Calculated properties

PBE run on YSc2InN4 (P4mm, tetragonal), external pressure of 7.5 GPa finished: hole mass (harmonic mean over directions) = 0.392 m_e
r²SCAN run on ordered Hf0.5Ti0.5O2 (P21, monoclinic) (remark: doubtful: it includes the strain energy of another functional's geometry) finished: formation energy = -3.58 eV/atom [lab value: HfTiO4 (orthorhombic alpha-PbO2 type, disordered, Pbcn): formation enthalpy = -2034 kJ/mol (powder, 298 K, oxide-melt solution calorimetry with tabulated oxide enthalpies)]
r²SCAN run on Ta2CN (Imm2, orthorhombic), Imm2 ordering, 75% unlike pairs finished: calculated band gap = 0.00 eV
GFN1-xTB (tight binding) run on WMo3S3Se5 (P3m1, trigonal), ε_biax = -3.6% in the (0001) plane, all other strains zero (remark: doubtful: it relaxed to a cell whose proportions differ from the given one's by over 8%) finished: electron effective mass = 1.00 m_e